Simulation summary

Crystal, Symmetry, Case, experimental value, Functional, Remark, Mean atomic volume [Å³ per atom]
cobalt monotelluride (CoTe), P6_3/mmc, -, -, HSE06, -, 17.1
anti-CdCl2-type yttrium hypocarbide, -, -, volume 22.71 Å³/atom (diffraction), PBEsol, -, 22.3
Ga4N3P, P3m1, -, -, r2SCAN, -, 13.3
VCsOBr4, C2, -, -, PET-OMAD-S (machine-learned potential), -, 30.4
Ru2Nb2CN2, Imm2, -, -, SG4, -, 11.0
ZnIrBa2O6, Fm-3m, -, -, PBEsol, not the ground state, 13.0
Cd7S6Se, R3m, -, -, PET-OMAD-S+D3(BJ) (machine-learned potential), -, 24.5
dimagnesium silicide (Mg2Si), P-62m, -, Mg2Si (Fm-3m): volume 21.22 Å³/atom (diffraction), vdW-DF2, -, 20.2
PdSr3Ba, Pm-3m, -, -, LDA, doubtful: the cell isn't fully relaxed, 37.9
carborundum (SiC), P3m1, -3% strain applied along the [11-20] axis, unstrained SiC (R3m): volume 10.33 Å³/atom (diffraction), PBEsol, -, 10.1
AuCs3C4N4, R3c, -, -, PET-OMat-S (machine-learned potential), -, 26.2
CuSrH3, Cmc2_1, -, -, PET-OMAD-S (machine-learned potential), -, 11.9
Sn2AgCa3, P4/mmm, -, -, HSE06, -, 27.4
diplatinum silicide (Pt2Si), I4/mmm, -, volume 15.49 Å³/atom (diffraction), AM05, -, 15.2
Mg4GeSe5, I4/m, -, -, TPSS, -, 21.1
Ga2CdSiN4, I-42m, under 10 GPa pressure, -, r2SCAN, -, 11.0